Simulation summary

In the lab, unstrained Se (P3221) shows a smallest direct gap of 1.95 eV (at an unstated temperature). gray Se (under biaxial strain of -3% in the (0001) plane, other dimensions fixed) was studied in r2SCAN+D3(BJ) (remark: doubtful: two programs disagree under rev-vdW-DF2), where its calculated minimum direct band gap equals 1.125 eV.
Experiment gives unstrained LiNbO3 (R3c) a smallest direct gap of 4.12 eV (optical absorption). ilmenite LiNbO₃ (ε_biax = +2% in the (112̄0) plane) was studied in HSE06, where its calculated minimum direct band gap equals 5.543 eV, its strain energy equals 3.875 meV atom⁻¹ and its ⟨σ∥⟩ (tension positive) equals 2.664 GPa.
Within r2SCAN0, ordered BeHgS₀.₅Te₁.₅ (Pmm2) (ε_biax = -2% in the (001) plane) is found to have a calculated minimum direct band gap of 1.821 eV.
MgV₂O₆ (C2/m) was studied in GW (G₀W₀@HSE06) (remark: doubtful: a label or description may not fit the structure that was computed), where its calculated minimum direct band gap equals 5.617 eV.
KNaO (P4/nmm) was studied in HSE06, where its calculated minimum direct band gap equals 3.834 eV.
Within WC, BeCdZn₂Se₄ (R3m) (cell parameters taken from BeCdZn₂S₄) is found to have a calculated minimum direct band gap of 1.280 eV.
Within M06-SX, Sc₂SSe₂ (Immm) is found to have a calculated minimum direct band gap of 2.139 eV.
Ba₂AgAs (R3m) was studied in HSE06, where its calculated minimum direct band gap equals 1.337 eV.
ordered Rb₀.₈Li₀.₂I (R3̄m) was studied in EV93, where its calculated minimum direct band gap equals 4.396 eV.
Rb₂NaAuO (P4/mmm) was studied in SCAN0, where its calculated minimum direct band gap equals 2.619 eV.
As measured, unstrained AgGaTe2 (chalcopyrite, I-42d) has a band gap of 1.32 eV (298 K, direct). chalcopyrite AgGaTe₂ (+1.2% shear, axes [100] and [001]) was studied in HSE06, where its calculated minimum direct band gap equals 1.187 eV, its strain energy equals 0.345 meV atom⁻¹ and its shear stress component equals 0.298 GPa.
SrPbS2 (P4/mmm) was studied in ωB97X, where its calculated minimum direct band gap equals 5.304 eV.
Within DD-RSH-CAM, Ba₂Sr₂AsSbI₂ (P2/m) (cell parameters taken from Ba₂Sr₂AsSbBr₂) is found to have a calculated minimum direct band gap of 1.720 eV.
Na₂TeF₆ (P3̄1m) was studied in HSE06, where its calculated minimum direct band gap equals 5.452 eV.
Within HSE12+SOC, ordered Ba₀.₅Sr₀.₅LuSe₃ (Cm) is found to have a calculated minimum direct band gap of 3.215 eV.
Within HSE06+D3, C₂F₄ (P2₁/c) is found to have a calculated minimum direct band gap of 6.480 eV.